corundum-type diindium trioxide, +2.25% shear deformation between [0001] and [1-100]; DFT (PBEsol); calculated Eg (direct): 1.137 eV [lab value: unstrained In2O3 (cubic bixbyite, Ia-3): band gap 2.7 eV (single crystal, photoemission)]